Q: What does DFT (LDA) give for tetragonal lutetium orthotantalate [I-4m2, No. 119] (remark: doubtful)?
A: The conduction-band effective mass is 0.47 m₀.

Task: estimate the MACE-MPA-0+D3(BJ) (machine-learned potential) result for rhombohedral In2Ga2AsBi3 [R3m, No. 160].
Answer: average volume per atom 32.3 Å³/atom

Q: What does SevenNet-l3i5 (machine-learned potential) give for orthorhombic Ni4AuCuSn2 [Amm2, No. 38] (+1% strain applied along the [100] axis)?
A: The average volume per atom is 14.3 Å³/atom.

Q: What does DFT (r2SCAN) give for orthorhombic ordered TiSi0.75Ge0.25 [Fmmm, No. 69] (-1.2% strain applied along the [001] axis)?
A: The theoretical energy gap is 0.00 eV.

Task: estimate the HSE06@PBE result for tetragonal ordered CsPbCl1.5Br1.5 [P-4m2, No. 115] (+2% (001) biaxial strain).
Answer: theoretical lowest direct band-gap energy E_dir 2.301 eV
Measurements on unstrained CsPbCl1.5Br1.5 (alloy, Pnma) find a band gap of 2.72 eV.

Q: What does rSCAN give for AgNaF2 [R-3m] (remark: doubtful)?
A: The orientationally averaged effective hole mass (harmonic average) is 5.062 m₀.

Task: estimate the PET-MAD-S 1.6 (machine-learned potential) result for Sn5C3Ge2 [P3m1].
Answer: C44 14.14 GPa, Voigt-Reuss-Hill Poisson ratio ν_VRH 0.293, polycrystalline longitudinal sound velocity 3.495 km s⁻¹, transverse wave speed cT in a polycrystalline solid 1.892 km s⁻¹ and Debye temperature from elastic wave velocities 227.9 K

Q: What does SevenNet-0 (machine-learned potential) give for tetragonal Sn2ScNbO6 [P4/mmm, No. 123]?
A: The wavenumber of the lowest-lying optical phonon at the Brillouin zone centre (negative if imaginary) is -244.4 cm^-1.

Q: What does DFT (LDA) give for tetragonal Sr2ZrNbO6 [P4/mmm, No. 123]?
A: The DOS at the Fermi level is 0.204 states/eV per atom.

Task: estimate the DFT (LDA) result for a two-dimensional crystal of germanium(II) selenide (+0.75% uniaxial strain along the shortest lattice vector).
Answer: conduction band minimum below the vacuum level 3.58 eV

Q: What does DFT (PBE) give for a two-dimensional crystal of NbMoO4 (biaxially strained in plane by +3.6%)?
A: The work function Φ is 7.67 eV.

Q: What does optB88-vdW give for tetragonal sodium lanthanum titanate [I-42m, No. 121] (P = 2 GPa) (remark: doubtful)?
A: The orientationally averaged effective hole mass (harmonic average) is 2.003 m₀.

Task: estimate the hybrid DFT (HSE06) result for tetragonal Cs2LiGaCl6 [P4/mmm, No. 123].
Answer: theoretical lowest direct band-gap energy E_dir 2.249 eV

Q: What does DFT (PBE) give for rhombohedral SrZrPt2Bi2 [R3m, No. 160]?
A: The C33 is 64.58 GPa and the C44 is 32.69 GPa.

Task: estimate the DFT (PBE) result for monoclinic TaMo3N4 [C2/m, No. 12].
Answer: density of states N(E) averaged over approximately EF ± 0.2 eV 0.465 states/eV per atom

Q: What does DFT (r2SCAN) give for orthorhombic KAlHf2O6 [Amm2, No. 38]?
A: The conduction-band effective mass is 0.57 m₀.

Q: What does vdW-DF-cx give for rhombohedral ZnSiPAs [R3m, No. 160] (-3% (0001) biaxial strain)?
A: The DOS at the Fermi level is 0.326 states/eV per atom, the average Fermi velocity is 4.889 10⁵ m/s, the E_strained − E_unstrained is 16.81 meV/atom and the mean in-plane stress σ∥ (positive = tensile) is -4.450 GPa.

Q: What does GW (G₀W₀@PBE) give for orthorhombic SnSi5 [Imm2, No. 44] (-1% (001) biaxial strain)?
A: The theoretical lowest direct band-gap energy E_dir is 1.066 eV.

Q: What does DFT (PBE) give for tetragonal Pb2HfNbO6 [P4/mmm, No. 123] (-1% strain applied along the [001] axis) (remark: doubtful)?
A: The DOS at the Fermi level is 0.407 states/eV per atom.

Q: What does DFT (PBEsol) give for cubic NbGe [Fm-3m, No. 225]?
A: The C44 is 23.02 GPa, the Voigt-Reuss-Hill Poisson ratio ν_VRH is 0.336, the polycrystalline longitudinal sound velocity is 5.449 km s⁻¹, the transverse wave speed cT in a polycrystalline solid is 2.706 km s⁻¹ and the Debye temperature from elastic wave velocities is 347.9 K.

Task: estimate the DFT (PBEsol) result for rhombohedral ScGaMgO4 [R3m, No. 160].
Answer: conduction-band effective mass 0.41 m₀

Task: estimate the DFT (PBEsol) result for orthorhombic TiMoS5 [Pmn21, No. 31] (P = 4 GPa).
Answer: average volume per atom 19.6 Å³/atom

Q: What does PET-MAD-S 1.6 (machine-learned potential) give for tetragonal Ca3PbF8 [P4/mmm, No. 123]?
A: The wavenumber of the lowest-lying optical phonon at the Brillouin zone centre (negative if imaginary) is 63.71 cm^-1.

Task: estimate the DFT (PBEsol) result for monoclinic ordered Sc0.5In0.5N [Cm, No. 8] (remark: doubtful: it includes the strain energy of another functional's geometry).
Answer: enthalpy of formation -0.94 eV/atom

Q: What does DFT (LDA) give for stishovite (silicon(IV) oxide) [P42/mnm, No. 136] (+1.2% strain applied along the [110] axis)?
A: The theoretical lowest direct band-gap energy E_dir is 5.563 eV.
In the lab, unstrained SiO2 (P42/mnm) shows an optical gap of 8.75 eV (single crystal, 290 K, optical absorption threshold).

Q: What does DFT (LDA) give for orthorhombic ordered Ba0.5Sr0.5TiO3 [Amm2, No. 38]?
A: The theoretical lowest direct band-gap energy E_dir is 2.191 eV.
In the lab, Ba0.5Sr0.5TiO3 (alloy, Pm-3m) shows a smallest direct gap of 3.96 eV (film, optical transmittance).

Task: estimate the DFT (PBEsol) result for tetragonal NaLi2CuO2 [I4mm, No. 107] (+3% (001) biaxial strain).
Answer: lattice parameter along the a axis 3.724 Å, lattice parameter c 10.39 Å, density 3.052 g/cm^3, ⟨dNN⟩ 1.934 Å, minimum first-shell distance around Cu 1.788 Å and maximum first-shell bond length around copper 1.805 Å

Q: What does DFT (PBE) give for tetragonal La3LuO4Cl4 [I4mm, No. 107] (remark: doubtful)?
A: The orientationally averaged effective hole mass (harmonic average) is 1.059 m₀.

Q: What does PET-OMat-S (machine-learned potential) give for Rb2Te [Fm-3m]?
A: The B0 is 12 GPa.

Q: What does r2SCAN+rVV10 give for rhombohedral GeBiSbTe4 [R-3m, No. 166]?
A: The conduction-band effective mass is 0.13 m₀.

Task: estimate the PW91 result for PbSiGe2 [P-4m2] (+1% uniaxial strain along [110], other dimensions held) (remark: doubtful).
Answer: density of states N(E) averaged over approximately EF ± 0.2 eV 0.082 states/eV per atom

Q: What does DFT (PBE) give for CdZnAl4O8 [F-43m]?
A: The Voigt–Reuss–Hill shear modulus is 79.04 GPa, the aggregate Young's modulus Y (VRH) is 206.9 GPa, the C11 is 244.8 GPa, the C12 is 148.1 GPa and the C44 is 109.9 GPa.